Computed values

SrBaF2Cl2 (Imma, no. 74)
functional: HSE06@PBE
calculated VBM–CBM gap: 7.08 eV

Ba3SiO5 (I4/mcm, no. 140)
functional: vdW-DF
calculated VBM–CBM gap: 3.60 eV

Ga3Te2Se, freestanding sheet
functional: HSE06+D3(BJ)
calculated VBM–CBM gap: 2.15 eV

Ga6In2P6SbAs (P1, no. 1)
functional: PBEsol+D3(BJ)
calculated VBM–CBM gap: 0.62 eV

SnAuCu (I4/mmm, no. 139)
functional: DFT-PBE
calculated VBM–CBM gap: 0.00 eV

Ti2N2O (Cmc21, no. 36), (010) surface, 9.0 Å thick film
functional: DFT-PBEsol
calculated VBM–CBM gap: 2.07 eV

zinc-blende Si0.5Ge0.5, (110) surface, 9.9 Å thick hydrogen-passivated film
functional: HSE06@PBE
calculated VBM–CBM gap: 1.70 eV
lab value: Si0.5Ge0.5 (alloy, amorphous): optical gap = 1.45 eV (film, hydrogenated a-Si,Ge:H, about 50 at.% Ge, glow discharge, Tauc plot)

NbYO4 (P21, no. 4), (001) surface, 15.8 Å thick film
functional: DFT-PBE
calculated VBM–CBM gap: 2.61 eV
lab value: bulk NbYO4 (monoclinic fergusonite, C2/c): band gap = 4.55 eV (powder, UV-vis diffuse reflectance)

CrVP2Se8 (C2, no. 5)
functional: DFT-HSE06
calculated VBM–CBM gap: 1.04 eV

ReMoS4 (C2/m, no. 12), freestanding sheet, 1 ML
functional: PBE+D3(BJ)
calculated VBM–CBM gap: 0.00 eV

TiCr2S4 (C2/m, no. 12), (001) surface, 15.8 Å thick film
functional: AM05
calculated VBM–CBM gap: 0.00 eV

AgCuIn4 (Cmme), (110) surface, 9.4 Å film
functional: r2SCAN+SOC
calculated VBM–CBM gap: 0.00 eV

Ru2TaHfO8 (C2/m, no. 12)
functional: DFT-r2SCAN
calculated VBM–CBM gap: 0.00 eV

NiCu2, (010) film, about 7 Å thick, with Ag for the outermost Cu
functional: DFT-PBEsol
calculated VBM–CBM gap: 0.00 eV

γ-P3N5, (100) surface, 5.2 Å thick film
functional: DFT-PBEsol
calculated VBM–CBM gap: 0.00 eV
lab value: P3N5 (amorphous): optical gap = 5.1 eV (film, approximate value)

spinel Cu2GeO4 (I41/amd)
functional: PBE+D3
calculated VBM–CBM gap: 0.00 eV

AlBP2 (R3m, no. 160)
functional: DFT-r2SCAN
calculated VBM–CBM gap: 0.83 eV

ZrSiC2 (P63mc, no. 186), (10-10) surface, 5.7 Å thick film
functional: DFT-PBEsol
remark: doubtful: the gap is so narrow that the bands may be crossed or inverted
calculated VBM–CBM gap: 0.08 eV

Zn3SnMg2S3Se3 (P31m, no. 157), (10-10) surface, 6.0 Å thick film
functional: HSE06@PBE
calculated VBM–CBM gap: 1.92 eV

YAu4In (F-43m)
functional: DFT-PBEsol
calculated VBM–CBM gap: 0.00 eV

BiIn2SbTe6 (Cm)
functional: DFT (LDA)
calculated VBM–CBM gap: 0.00 eV

V3TiO8 (C2/m, no. 12)
functional: BLYP
calculated VBM–CBM gap: 0.00 eV

Ni (Fm-3m, no. 225), (111) surface, 8.0 Å thick film
functional: AM05
calculated VBM–CBM gap: 0.00 eV
lab value: bulk Ni (Fm-3m): band gap = 0 eV (a metal, no gap)

m-HfO2, (001) surface, 7.8 Å thick film
functional: DFT-PBE
calculated VBM–CBM gap: 4.20 eV
lab value: bulk HfO2 (monoclinic, P21/c): band gap = 5.8 eV